Simulation summary

Task: estimate the PBE+D3 result for rock-salt BrK (remark: without LO-TO splitting).
Answer: maximum zone-center phonon frequency (no LO-TO splitting) 117 cm^-1
Measurements on BrK (Fm-3m) find a highest zone-centre phonon of 115 cm⁻¹ (film, far-infrared transmission).

Q: What does MS2 give for γ-ClCu (remark: without LO-TO splitting)?
A: The maximum zone-center phonon frequency (no LO-TO splitting) is 148 cm^-1.
In experiments on it, the highest zone-centre phonon is 166 cm⁻¹ (4.2 K, inelastic neutron scattering).

Task: estimate the AM05 result for tetragonal AgGaS2 (remark: without LO-TO splitting).
Answer: maximum zone-center phonon frequency (no LO-TO splitting) 347 cm^-1
When it is measured, the highest zone-centre phonon is 368.3 cm⁻¹ (E(TO) mode).

Task: estimate the HSEsol result for rhombohedral Sb2Te3 (R-3m) (remark: without LO-TO splitting).
Answer: maximum zone-center phonon frequency (no LO-TO splitting) 178 cm^-1
Experiment gives it a highest zone-centre phonon of 165 cm⁻¹ (rhombohedral, Raman spectroscopy).

Q: What does rev-vdW-DF2 give for B3 AlSb (remark: without LO-TO splitting)?
A: The maximum zone-center phonon frequency (no LO-TO splitting) is 307 cm^-1.
In the lab, it shows a highest zone-centre phonon of 319 cm⁻¹ (infrared reststrahlen reflectivity).

Task: estimate the RPBE result for trigonal BiITe (P3m1, trigonal) (remark: it relaxed far from the starting structure; without LO-TO splitting).
Answer: maximum zone-center phonon frequency (no LO-TO splitting) 141 cm^-1
When it is measured, the highest zone-centre phonon is 150 cm⁻¹ (trigonal layered ambient-pressure phase, single crystal, polarised Raman spectroscopy).

Q: What does optB88-vdW give for Mn3O4 (I41/amd) (remark: without LO-TO splitting)?
A: The maximum zone-center phonon frequency (no LO-TO splitting) is 591 cm^-1.
Measurements on it find a highest zone-centre phonon of 660 cm⁻¹ (tetragonal spinel, single crystal, 300 K, Raman scattering).

Q: What does LDA give for wurtzite InN (P63mc) (remark: without LO-TO splitting)?
A: The maximum zone-center phonon frequency (no LO-TO splitting) is 579 cm^-1.
In the lab, InN (F-43m) shows a highest zone-centre phonon of 457 cm⁻¹ (film, Raman scattering).

Task: estimate the BLYP result for Ruddlesden-Popper O4Sr2Ti (remark: without LO-TO splitting).
Answer: maximum zone-center phonon frequency (no LO-TO splitting) 524 cm^-1
Experiment gives it a highest zone-centre phonon of 578 cm⁻¹ (powder, Raman).

Task: estimate the r2SCANh result for covellite CuS (remark: without LO-TO splitting).
Answer: maximum zone-center phonon frequency (no LO-TO splitting) 485 cm^-1
In experiments on CuS (P63/mmc), the highest zone-centre phonon is 475 cm⁻¹ (film, Raman spectroscopy).

Q: What does optB88-vdW give for tetragonal O2Ru (P42/mnm, tetragonal) (remark: without LO-TO splitting)?
A: The maximum zone-center phonon frequency (no LO-TO splitting) is 693 cm^-1.
When O2Ru (P42/mnm) is measured, the highest zone-centre phonon is 716 cm⁻¹ (rutile, single crystal, B2g, highest of Raman-active modes only, Raman scattering).

Task: estimate the HSE06+D3 result for wurtzite AlN (remark: without LO-TO splitting).
Answer: maximum zone-center phonon frequency (no LO-TO splitting) 763 cm^-1
In the lab, AlN (F-43m) shows a highest zone-centre phonon of 646 cm⁻¹ (film, infrared spectroscopic ellipsometry).

Task: estimate the AM05 result for rhombohedral Bi2Te3 (R-3m) (remark: it relaxed far from the starting structure; without LO-TO splitting).
Answer: maximum zone-center phonon frequency (no LO-TO splitting) 145 cm^-1
Experiment gives it a highest zone-centre phonon of 134 cm⁻¹ (single crystal, 298 K, A1g Raman mode, bulk, Raman spectroscopy).

Task: estimate the HSE result for orthorhombic K3S4Sb (remark: without LO-TO splitting).
Answer: maximum zone-center phonon frequency (no LO-TO splitting) 389 cm^-1
As measured, it has a highest zone-centre phonon of 390 cm⁻¹ (powder, Raman).

Task: estimate the rev-vdW-DF2 result for rock-salt NbC (Fm-3m) (remark: without LO-TO splitting).
Answer: maximum zone-center phonon frequency (no LO-TO splitting) 529 cm^-1
Experiment gives it a zone-centre TO phonon of 17 THz (zone-centre optical mode, TO and LO not distinguished).

Q: What does PET-OMat, harmonic, on a structure that the potential relaxed and DFT didn't give for hcp Mg (P63/mmc) (remark: without LO-TO splitting)?
A: The maximum zone-center phonon frequency (no LO-TO splitting) is 246 cm^-1.
When it is measured, the highest zone-centre phonon is 7.23 THz, or 241 cm⁻¹ (hcp, 290 K, Γ3+ mode, from force-constant fit to measured phonon data).